cubic perovskite LiBaH3: theory against experiment

### Lattice constant a
| source | value | notes |
|---|---|---|
| experiment | 4.026 Å | 298 K, powder neutron diffraction |
| PBEsol | 3.949 Å | calculated |

### Density
| source | value | notes |
|---|---|---|
| experiment | 3.756 g/cm³ | perovskite, X-ray powder diffraction |
| r2SCAN+rVV10 | 3.88 g/cm³ | calculated |
| r2SCAN | 3.83 g/cm³ | calculated |
| PBE | 3.82 g/cm³ | calculated |
| rev-vdW-DF2 | 3.89 g/cm³ | calculated |
| r2SCANh | 3.84 g/cm³ | calculated |
| PBEsol | 3.972 g/cm³ | calculated |